Calculated properties

monoclinic Li2PtP2 (P21/c) | r2SCAN | magnetization M 0.0 Bohr magnetons per atom
BaAg2S2 (I41/amd) | an optimally tuned hybrid with spin-orbit coupling | calculated bandgap energy 3.6 eV
orthorhombic Cd3SnSe5 (C222) | r²SCAN+rVV10 | crystallographic density D_x 5.46 g/cm³ | E_hull (compound itself excluded from the hull) 21 meV atom⁻¹ | cohesion energy 2.94 eV/atom
trigonal BaZn2P2 (P-3m1) | r2SCAN | average electron effective mass 0.45 m_e
AlTaO4 (P2/c), temperature: 300, grain: 20 | r2SCAN | LTC in the direction of easiest heat flow at 300 K from the phonon Boltzmann equation at the r2SCAN level 14.17 W m-1 K-1 | lowest directional κ_L at 300 K (r2SCAN, phonon BTE) 7.94 W m-1 K-1 | anisotropy factor κ_lat(max)/κ_lat(min) at T = 300 K from the BTE with the r2SCAN meta-GGA 1.79 | mean κ_lat at 300 K with no phonon–isotope scattering (r2SCAN phonon BTE) 11.48 W m-1 K-1 | average phonon linewidth-to-frequency ratio at 300 K from the Boltzmann transport equation with r2SCAN 1.3 % | r2SCAN BTE coherent share of κ_lat at 300 K 4 %
β-PdBi2 | PBE | calculated bandgap energy 0.0 eV; vs lab value: band gap = 0 eV (a metal, no gap)
tetragonal Li2Th3Sb2O4 (I4/mmm), temperature: 300 | Boltzmann equation in PET-MAD, on a structure that the potential relaxed and DFT didn't | relative coherence contribution to the lattice thermal conductivity at 300 K (BTE, machine-learned potential) 4 % | Γ_4ph/Γ_total of heat-carrying modes (300 K, BTE, ML potential) 6 % | phonon mean-free-path at a normalised accumulated thermal conductivity of 0.5 at 300 K (Peierls–Boltzmann equation, ML interatomic potential) 19.2 nm
MgRuB (Fddd) | r2SCAN | magnetization M 0.0 Bohr magnetons per atom
monoclinic Sr2GeS4 (P21/m) | r²SCAN+rVV10 | highest hole effective mass in any crystal direction 7.40 m_e | splitting between the top two valence bands at the VBM 0.36 eV | minimum energy separation to the next conduction band for states near the CBM 0.16 eV | minimum same-k energy spacing between the topmost valence band and the next near the valence band maximum 0.19 eV
hexagonal La2O2S (P-3m1) | r2SCAN | static dielectric constant κ 16
rhombohedral strontium tellurite (R3m) | HSE06 | calculated lowest direct bandgap 2.73 eV | crystallographic density D_x 4.63 g/cm³ | E_hull (compound itself excluded from the hull) 189 meV atom⁻¹; vs lab value: SrTeO3 (phase not stated): density = 4.82 g/cm³
tetragonal AgAu (P4/nmm) | PBEsol | resistivity of a square wire of width 8 nm at 300 K 10.3 micro-ohm cm
cubic AgIn2SbBr6 (Fm-3m) | r²SCAN+rVV10 | atomic volume 33 Å3/atom
cubic ScMgPdAl (F-43m) | r2SCAN | phonon-limited resistivity at 300 K along the most conductive direction (r2SCAN) 33.58 micro-ohm cm | resistivity anisotropy ρ_max/ρ_min (r2SCAN) 1 | phonon contribution to the resistivity at 77 K (Ziman formula, r2SCAN meta-GGA) 4.80 micro-ohm cm | temperature coefficient of resistivity (TCR) due to electron-phonon scattering at 300 K, calculated with r2SCAN 0.38 % per K | Drude relaxation time at 300 K (r2SCAN) 39.8 fs | r2SCAN plasma frequency 1.91 eV
monoclinic lanthanum orthotantalate | r²SCAN, of the electrons alone, at long wavelengths | refractive index n 2.174 | birefringence 0.051
tetragonal Zr3TiSb2 (P-4m2) | PBEsol | crystallographic density D_x 7.47 g/cm³ | density of states at the Fermi energy 0.56 per eV per atom
monoclinic ScTiTaO6 (P21/c) | r2SCAN | crystallographic density D_x 6.09 g/cm³ | E_hull (compound itself excluded from the hull) 8 meV atom⁻¹ | cohesion energy 7.17 eV/atom
monoclinic LaTiNbO6 (P21/c) | r2SCAN | magnetization M 0.0 Bohr magnetons per atom
beta-BiI (C2/m) | an optimally tuned hybrid (PBE-based) | tuned short-range exact-exchange mixing parameter 21.8 % | WF spread Ω for the orbital used to tune the hybrid 5.54 Å²
orthorhombic CsLuF4 (Cmcm) | r2SCAN | high-frequency dielectric constant 2.08 | frequency of the lowest-lying optic mode at the zone centre 9 1/cm | highest zone-centre phonon wavenumber with the longitudinal-optical (LO) correction 527 1/cm
Sr2ZnP2 (Pmmn) | r2SCAN | m*_DOS,e 0.54 m_e | lightest principal electron mass 0.15 m_e | heaviest principal electron mass 0.83 m_e | vertical energy gap from the conduction band edge to the next band up 0.72 eV | DOS effective mass m_d* for holes 0.70 m_e | effective hole mass m_h* along the direction of smallest mass 0.15 m_e
cubic lithium hexafluoroarsenate(V) (Fm-3m) | r2SCAN | high-frequency dielectric constant 1.87
cubic YbNiH3 (Pm-3m) | r2SCAN | crystallographic density D_x 9.20 g/cm³ | cohesion energy 3.28 eV/atom | density of states at the Fermi energy 0.43 per eV per atom
cubic Sc2IrIn (Fm-3m) | r2SCAN | crystallographic density D_x 8.64 g/cm³ | cohesion energy 5.12 eV/atom | density of states at the Fermi energy 0.485 per eV per atom